Calculated properties

Task: estimate the HSE06 result for MgO₆Ta₂ (P4₂/mnm, tetragonal) (+1.5% uniaxial strain parallel to [110]).
Answer: atomic volume 11.5 A^3/atom
As measured, unstrained MgO6Ta2 (P42/mnm) has a volume of 11.38 Å³/atom (diffraction).

Task: estimate the PBEsol result for Fe5RhPt2 (I4/mmm) (+2% biaxial strain in the (001) plane, other dimensions held).
Answer: theoretical VBM–CBM gap 0.00 eV

Q: What does PBEsol+SOC give for CaMn₂O₅ (Pmmn, orthorhombic) (+3% uniaxial strain parallel to [001])?
A: The maximum site-projected spin moment is 2.504 μ_B and the magnitude of the largest atomic orbital magnetic moment is 0.023 μ_B.

Task: estimate the LAK result for PtS₆SnZr (P3m1, trigonal).
Answer: mh* (harmonic average over directions) 1.434 mₑ

Task: estimate the PET-OMat-S (machine-learned potential) result for Ca₂PtRhSi₂ (P2₁/m, monoclinic) (under biaxial strain of +0.75% in the (001) plane).
Answer: atomic volume 20.3 A^3/atom

Q: What does r2SCAN give for AsCaCu₄Sb (Cmmm, orthorhombic) (pressure: 6 GPa)?
A: The largest Cu–ligand distance in the first coordination shell is 2.816 Å and the (V − V0)/V0 is -5.703 %.

Q: What does vdW-DF-C09 give for La2Ni2Au (Cmmm) (-2.4% biaxial strain in the (001) plane)?
A: The theoretical VBM–CBM gap is 0.00 eV.

Q: What does PBEsol give for LiSr2CuO4 (P4/mmm)?
A: The elastic modulus C33 is 185.7 GPa, the elastic modulus C44 is 50.02 GPa, the Voigt-Reuss-Hill Poisson ratio ν_VRH is 0.265, the isotropic aggregate VP is 5.978 km s⁻¹, the aggregate shear-wave velocity VS is 3.382 km s⁻¹ and the Debye temperature (elastic) is 478.0 K.

Q: What does LDA give for L12 Pd₃V (uniaxially strained by +4.5% along [001], zero transverse strain) (remark: doubtful)?
A: The average band velocity magnitude at EF is 1.969 10⁵ m/s.

Q: What does N12 give for AlIr₆Li₅ (Immm, orthorhombic) (using the Mg₅Ir₆Al cell parameters)?
A: The average DOS within approximately ±0.4 eV of the Fermi level is 1.125 states/eV per atom.

Q: What does r2SCAN give for CoGeHf₂ (P2₁/m, monoclinic)?
A: The average DOS within approximately ±0.2 eV of the Fermi level is 0.821 states/eV per atom.

Q: What does r2SCAN-L give for In2Al2NAs3 (Amm2)?
A: The atomic volume is 21.9 A^3/atom.

Q: What does optB88-vdW give for O (Cmcm, orthorhombic) (unrelaxed symmetry: Cmcm)?
A: The compression modulus is 20 GPa.
Experiment gives O2 (solid) a bulk modulus of 3.6 GPa (7 K).

Task: estimate the r2SCAN result for AgCu₂Hf₃S₈ (R3̄m, rhombohedral).
Answer: crystallographic density Dx 6.059 g/cc, average distance from each atom to its closest neighbor 2.372 Å, length of lattice vector a 7.366 Å, length of lattice vector c 17.97 Å and average Hf-site bond length (6 nearest neighbors) 2.551 Å

Task: estimate the SevenNet-0 (machine-learned potential) result for Mg3Y2LuN3O3 (C2/m) (on the lattice of Mg3LuSc2N3O3).
Answer: isotropic shear modulus μ (Hill approximation) 82.77 GPa, Young's modulus E in the Hill approximation 220.6 GPa, Voigt-Reuss-Hill Poisson ratio ν_VRH 0.332, isotropic aggregate VP 7.232 km s⁻¹, aggregate shear-wave velocity VS 3.624 km s⁻¹ and Debye temperature (elastic) 538.9 K

Q: What does MACE-MPA-0+D3(BJ) (machine-learned potential) give for AlInO₆W (P3̄1c, trigonal) (under biaxial strain of +1.2% in the (112̄0) plane)?
A: The atomic volume is 11.4 A^3/atom.

Q: What does HSE06 give for Al₂As₈Ga₅In (C2, monoclinic) (pressure: 3 GPa)?
A: The effective mass of electrons is 0.11 mₑ.

Q: What does EAM (force field) give for Al₉Cu₄Ni₂ (P3̄m1, trigonal)?
A: The elastic modulus C44 is 17.17 GPa, the Voigt-Reuss-Hill Poisson ratio ν_VRH is 0.450, the isotropic aggregate VP is 4.842 km s⁻¹, the aggregate shear-wave velocity VS is 1.466 km s⁻¹ and the Debye temperature (elastic) is 197.8 K.

Q: What does LDA give for AgCl₅Mg₂ (Cmcm, orthorhombic)?
A: The ΔEf is -1.55 eV atom⁻¹.

Task: estimate the HSE06 result for AgZn₅ (Cmmm, orthorhombic) (remark: without LO-TO splitting).
Answer: ω_max(Γ) 171 cm⁻¹

Q: What does evGW@r2SCAN give for I₄K₃Rb (Cmmm, orthorhombic)?
A: The theoretical lowest direct band-gap energy E_dir is 6.981 eV.

Task: estimate the PBEsol result for Au₂K₂Te₄Ti (C222, orthorhombic).
Answer: strong optical absorption onset E_onset at 10 μm⁻¹ 1.187 eV, reflectance (589 nm) 37.86 %, refractive index at 589 nm 2.678, optical extinction coefficient at a wavelength of 589 nm 1.927, refractive index at 193 nm 1.586 and optical extinction coefficient at a wavelength of 193 nm 1.863

Q: What does MACE-MPA-0 (machine-learned potential) give for BGaMn (Cmmm, orthorhombic)?
A: The compression modulus is 159 GPa.

Q: What does PBEsol+DMFT give for Al₂PtRu (P4/mmm, tetragonal) (P4/mmm chemical order, 67% hetero-pairs)?
A: The largest local d moment surviving at long times in the paramagnet is 0.032 μ_B, the maximum instantaneous local moment of a d shell is 1.362 μ_B and the mass enhancement factor is 1.064.